tetragonal TcCoSr2O6 (space group I4/m, tetragonal) by GGA-PBEsol (remark: not the ground state) => formation energy from the elements -2.06 eV/atom
tetragonal CuPt2Ti (space group I4/mmm, tetragonal) by r2SCAN meta-GGA => a-axis lattice constant 3.926 angstrom, unit-cell edge length c 7.407 angstrom
InGaSe2 (space group P-6m2), neutral In-on-Se antisite (site 1 of 4), 48-atom cell by DFT-LDA => calculated highest occupied to lowest unoccupied eigenvalue gap 0.000 eV
rhombohedral IrBa4O6 (space group R-3c, rhombohedral), Sb atom occupying an Ir lattice site, sublattice concentration 1/4 by r2SCAN meta-GGA (remark: doubtful) => substitution energy -2.70 eV
tetragonal Sn4Pt4Ba3 (space group I-42m, tetragonal), Sr atom occupying a Ba lattice site, sublattice concentration 1/9 by MACE-MPA-0 (machine-learned potential) => substitution energy 0.04 eV
trigonal Sn2Hf3S2Se8 (space group P-3m1, trigonal), Pb atom occupying a Sn lattice site, sublattice concentration 1/6 by GGA-PBEsol => calculated highest occupied to lowest unoccupied eigenvalue gap 0.064 eV
PdAuIn2 (space group Fm-3m), (110) surface, 4.7 Å film by GGA-PBEsol (remark: doubtful) => DOS near E_F (about ±0.2 eV) 0.365 states/eV per atom
monoclinic CuLaS2 (space group P21/c, monoclinic), As atom occupying a S lattice site (3-fold site), sublattice concentration 1/16 by r2SCAN meta-GGA => substitution energy 2.10 eV
monoclinic Al10InZn (space group C2/m, monoclinic) by DFT-LDA => DOS near E_F (about ±0.4 eV) 0.350 states/eV per atom
trigonal Sn2ZrHfSe8 (space group P-3m1, trigonal), P atom occupying a Se lattice site (site 2 of 4), sublattice concentration 1/24 by vdW-DF2 (remark: doubtful) => substitution energy 1.61 eV
FeRh4 (space group I4/mmm), (101) surface, 7.9 Å film by r2SCAN meta-GGA (remark: not the ground state; doubtful) => WF 4.43 eV
hexagonal Ga2TeSe (space group P63mc, hexagonal) by HSE06+D3 => calculated smallest direct gap 1.314 eV, reciprocal of the direction-averaged inverse hole effective mass 0.318 m_e [expt.: GaTe0.5Se0.5 (alloy, monoclinic, C2/m): band gap 1.8 eV (nanostructure, photoluminescence)]